DFT results

Compound; Symmetry; Case; Functional; Computed Eg^dir [eV]; experimental value
anatase-type SnO2; -; -; PBE+D3; 1.621; SnO2 (rutile, P42/mnm): band gap 3.59 eV (direct forbidden)
hexagonal La2O3; P-3m1; -3% biaxial strain in the (0001) plane, other dimensions held; HSE06@PBE; 5.754; La2O3 (C-form, Ia-3): optical gap 5.6 eV (film, onset of strong absorption, UV absorption edge)
trigonal SnSi3O8; No. 156; on the lattice of GeSi3O8; DFT-PBEsol; 3.882; -
trigonal Ga3InSeS3; No. 156; +1.6% biaxial strain in the (0001) plane, other dimensions held; PBE+D3(BJ); 0.838; -
WZ AlAs; -; -1.5% biaxial strain in the (0001) plane; GW (G0W0@LDA); 2.597; unstrained AlAs (F-43m): smallest direct gap 3.02 eV (300 K)
CsCdF3; Pm-3m; -; LAK; 5.316; -
orthorhombic GeSi2O6; No. 21; +0.8% uniaxial strain along [001]; DFT-PBE; 4.500; -
trigonal SnSiC2; No. 156; -0.75% biaxial strain in the (0001) plane; DFT-PBEsol; 2.244; -
trigonal MgGeN2; No. 156; at 4 GPa; WC; 0.269; MgGeN2 (Pna21): band gap 4.28 eV (film, optical transmittance)
GeSn5N8; F-43m; -; DFT-PBEsol; 0.372; -
orthorhombic Sn2ScAuO6; No. 25; at 7.5 GPa; GW (G0W0@PBE); 1.691; -
tetragonal ZrBa2S4; No. 139; -; DFT-r2SCAN; 1.153; -